Formula & Symmetry & System & Method & Remark & Result & lab value \\
\hline
rock-salt AgCl & Fm-3m & Mn substituting for Ag, 1 in 16 & DFT-PBE & doubtful: the moment doesn't fit the electron count, so bands are partly filled on this k-mesh & total spin moment per cell 4.965 μB; largest atomic spin magnetic moment 4.432 μB & - \\
H$_{4}$MgCdO$_{4}$ & C2/m, #12 & free-standing 2D crystal, 2 monolayers & r2SCAN+D4 & - & ionization potential (IP) 4.3 eV & - \\
Ruddlesden-Popper barium orthoplumbate & I4/mmm, #139 & - & DFT-PBEsol & - & volume per atom 18 Å³/atom & volume = 17.44 Å³/atom (diffraction) \\
In$_{6}$As$_{3}$Sb$_{2}$P & P31m, #157 & - & PBE+D3 & - & ΔE$_{mix}$ vs. P3m1 In$_{2}$AsSb and P3m1 In$_{2}$AsP -5.496 meV atom⁻¹ & - \\
scandium indium aluminum nitride Sc$_{4}$In$_{2}$AlN$_{7}$ & R3m, #160 & neutral nitrogen vacancy (V$_{N}$) (site 4 of 7), 42-atom host supercell, chemical potentials taken from the elemental phases & DFT-PBEsol & doubtful: it includes the strain energy of another functional's geometry & E$_{f}$ 4.5 eV & - \\
Y$_{3}$SbP$_{2}$ & Immm, #71 & - & r2SCAN+rVV10 & doubtful: it includes the strain energy of another functional's geometry & formation energy from the elements -1.7 eV/atom & - \\
intermetallic Co$_{2}$Ag$_{2}$Al$_{3}$ & Cm, #8 & (010) surface, film 4.3 angstroms in thickness & SCAN & doubtful: it includes the strain energy of another functional's geometry & surface energy γ 1.9 J/m^2 & - \\
Ge3Si3C & Cm & - & DFT-PBEsol & - & unit-cell parameter a 12.33 Å; b lattice parameter 3.681 Å; cell parameter along the c axis 11.17 Å & - \\
ordered Sb$_{2}$S$_{1.5}$Se$_{1.5}$ & Pm, #6 & - & PBE+D3(BJ) & - & unit-cell parameter a 11.13 Å; b lattice parameter 3.917 Å; cell parameter along the c axis 11.50 Å & - \\
intermetallic WMn$_{2}$Sn & Fm$\bar{3}$m, #225 & (110) surface, film 6.5 angstroms in thickness & DFT (r2SCAN) & doubtful & near-Fermi-level density of states (DOS, window half-width ≈ 0.2 eV) 1.287 states/eV per atom & - \\
CdMg2O3 & I-4m2 & - & HSE06@PBE & - & calculated largest spacing between adjacent energy levels near the Fermi level 2.874 eV; calculated occupied-unoccupied gap 2.874 eV & - \\
ordered Ge$_{1.5}$Si$_{1.5}$N$_{4}$ & P31c, #159 & neutral native germanium interstitial (Ge$_{i}$), 28-atom host supercell, chemical potentials taken from the elemental phases & DFT (LDA) & doubtful: it includes the strain energy of another functional's geometry & E$_{f}$ 4.0 eV & - \\
yttrium aluminum nitride YAl$_{2}$N$_{3}$ & Cmc2$_{1}$, #36 & - & DFT-PBEsol & - & unit-cell parameter a 10.12 Å; b lattice parameter 5.745 Å; cell parameter along the c axis 5.104 Å; crystallographic density D$_{x}$ 4.139 g/cm^3; mean NN distance 1.947 Å; average distance between Al and its 4 nearest neighbours 1.896 Å & - \\
trigonal tellurium & P3$_{1}$21, #152 & - & PET-MAD-S 1.6 (machine-learned potential) & - & volume per atom 37 Å³/atom & volume = 33.99 Å³/atom (diffraction) \\
HfZrO4 & I41/a & (110) surface, 3.6 Å film & DFT-PBE & doubtful: it includes the strain energy of another functional's geometry & surface energy γ 0.9 J/m^2 & - \\
ordered TiS$_{0.5}$Se$_{1.5}$ & P3m1, #156 & arsenic substitutional on selenium (As$_{Se}$) (site 2 of 3), 1 in every 12 substituted & PET-MAD-S 1.6 (machine-learned potential) & doubtful: it includes the strain energy of another functional's geometry & substitutional energy 1.6 eV & - \\